{"compound": "rock salt NSc", "space_group": "Fm-3m, #225", "method": "DFT (PBE)", "remark": "without LO-TO splitting", "highest-frequency Γ mode without LO–TO splitting [cm⁻¹]": 290, "observed": "NSc (Fm-3m): highest zone-centre phonon = 340.7 cm⁻¹ (film, spectroscopic ellipsometry)"}
{"compound": "Ba2GeO6Zr", "space_group": "Amm2, #38", "method": "r²SCAN+rVV10", "remark": "without LO-TO splitting", "highest-frequency Γ mode without LO–TO splitting [cm⁻¹]": 734}
{"compound": "Nb3Sb4Ta", "space_group": "Pmm2, #25", "method": "MACE-MPA-0+D3(BJ) (machine-learned potential)", "remark": "without LO-TO splitting", "highest-frequency Γ mode without LO–TO splitting [cm⁻¹]": 235}
{"compound": "MgCdSTe", "space_group": "P3m1", "system": "+3% biaxial strain in the (0001) plane, other dimensions held", "method": "DFT (PBE)", "remark": "without LO-TO splitting", "highest-frequency Γ mode without LO–TO splitting [cm⁻¹]": 314}
{"compound": "GeTe", "system": "2D form", "method": "CHGNet 0.3.0 (machine-learned potential)", "remark": "doubtful; without LO-TO splitting", "highest-frequency Γ mode without LO–TO splitting [cm⁻¹]": 118}
{"compound": "MgO3Pb", "space_group": "R3c, #161", "method": "DFT (PBE)", "remark": "without LO-TO splitting", "highest-frequency Γ mode without LO–TO splitting [cm⁻¹]": 537}
{"compound": "GeSi2Sn", "space_group": "P3m1, #156", "system": "-2% biaxial strain in the (0001) plane", "method": "GFN1-xTB (tight binding)", "remark": "without LO-TO splitting", "highest-frequency Γ mode without LO–TO splitting [cm⁻¹]": 379}
{"compound": "LaLuAl2O6", "space_group": "Imm2", "method": "MACE-MPA-0 (machine-learned potential)", "remark": "without LO-TO splitting", "highest-frequency Γ mode without LO–TO splitting [cm⁻¹]": 730}